When C3Sc2Y4 (C2/m, No. 12) is calculated with HSE, the incompressibility is 73 GPa. When Li2CaSiS4 (I-42m) is calculated with GGA-PBEsol, the ΔE_f is -1.38 eV atom⁻¹. We ran rVV10 on Br2HLa (P63/mmc, No. 194) and found that its theoretical smallest direct gap is 3.529 eV. We ran LDA on STeTlY (C2/m, No. 12) (remark: doubtful: it includes the strain energy of another functional's geometry) and found that its ΔE_f is -1.30 eV atom⁻¹. We ran rVV10 on S5SeSn3 (P31m, No. 157) and found that its incompressibility is 36 GPa. When TiIrPtFe (Pmmm) is calculated with r²SCAN (remark: doubtful), the ΔE_f is -0.70 eV atom⁻¹. We ran HISS on La2TiNbGe2 (P-4m2) (+2% biaxial strain in the (001) plane) and found that its lowest optical-branch frequency at the BZ center (negative for an imaginary mode) is 82.50 cm⁻¹. When TaPt3 (Pm-3m) is calculated with SevenNet-l3i5 (machine-learned potential), the Voigt–Reuss–Hill shear modulus is 57.16 GPa, the Young's modulus E in the Hill approximation is 160.4 GPa, the C11 is 343.0 GPa, the C12 is 241.8 GPa, the C44 is 62.03 GPa and the ν (Hill average) is 0.403. We ran WC on CoGeNb (P63mc, No. 186) and found that its N(E) within ~0.2 eV of E_F is 0.269 states/eV per atom. We ran HSE on Ta2Ti3Zn (Cmmm, No. 65) (remark: doubtful: the cells may differ in a second way, such as a distortion that only some of them made, so their differences needn't come from the stated change) and found that its N(E) within ~0.2 eV of E_F is 0.854 states/eV per atom. We ran GGA-PBEsol on K2Li2SnTe4 (Fmm2) (+2.4% biaxial strain in the (001) plane) (remark: without LO-TO splitting) and found that its top zone-centre optical mode is 356 cm⁻¹. When AuGeLu (P63mc, No. 186) (+1% uniaxial strain along [1-100]) is calculated with GGA-PBEsol, the lattice parameter along the a axis is 4.408 Å, the lattice parameter c is 7.011 Å, the crystallographic density D_x is 12.61 g/cm3, the mean nearest-neighbour distance is 2.708 Å, the distance from lutetium to the closest atom in its first coordination shell is 2.901 Å and the distance from lutetium to the furthest atom in its first coordination sphere is 3.506 Å. Experiment gives unstrained AuGeLu (P63mc) a = 4.378, c = 7.114 Å (X-ray diffraction). We ran SevenNet-l3i5 (machine-learned potential) on Al3As2CuTe2 (P-4m2, No. 115) and found that its Voigt–Reuss–Hill shear modulus is 26.18 GPa, its Young's modulus E in the Hill approximation is 68.39 GPa, its C11 is 98.20 GPa, its C12 is 31.79 GPa, its C13 is 46.95 GPa and its C33 is 81.91 GPa. We ran PET-OMat-S (machine-learned potential) on In4GaBAs6 (C222) and found that its atomic volume is 25.5 Å3/atom. We ran SOGGA on Ag2AuZn (C2/m, No. 12) and found that its N(E) within ~0.4 eV of E_F is 0.287 states/eV per atom. When Cu2Pt (Fm-3m, No. 225) is calculated with r²SCAN, the N(E) within ~0.2 eV of E_F is 0.391 states/eV per atom and the mean Fermi velocity ⟨v_F⟩ is 3.572 10⁵ m/s. We ran GGA-PBEsol on CdPb3Se4 (C2/m, No. 12) (-1.5% biaxial strain in the (010) plane) (remark: doubtful) and found that its relative permittivity ε_r (electronic contribution, averaged over directions) is 19.80 and its orientationally averaged refractive index in the long-wavelength limit is 4.449. We ran vdW-DF2 on Ba4CaTe5 (I4/mmm) and found that its atomic volume is 44.7 Å3/atom. When AlHf2N3 (Immm, No. 71) is calculated with LDA, the theoretical electronic band gap is 0.00 eV. We ran HSE on Ge3Pd3Ti2W (Amm2, No. 38) and found that its theoretical electronic band gap is 0.00 eV. We ran PET-OMat-S (machine-learned potential) on ordered Si0.5Ge0.5 (R-3m, No. 166) (+1% biaxial strain in the (11-20) plane) and found that its lowest optical-branch frequency at the BZ center (negative for an imaginary mode) is 54.24 cm⁻¹. When Rh3PtGa2 (P-3m1) (on the lattice of Rh3NiGa2) is calculated with HSE (remark: without LO-TO splitting), the top zone-centre optical mode is 271 cm⁻¹. We ran r²SCAN+rVV10 on Al5PtRu4 (P4/mmm, No. 123) and found that its N(E) within ~0.2 eV of E_F is 0.593 states/eV per atom. When AgB4Ba2Ir2Rh (C222, No. 21) is calculated with PET-OMat-S (machine-learned potential), the Voigt–Reuss–Hill shear modulus is 47.39 GPa, the Young's modulus E in the Hill approximation is 120.5 GPa, the ν (Hill average) is 0.272, the polycrystalline longitudinal sound velocity is 4.258 km/s, the transverse wave speed c_T in a polycrystalline solid is 2.384 km/s and the Debye temperature (elastic) is 300.4 K.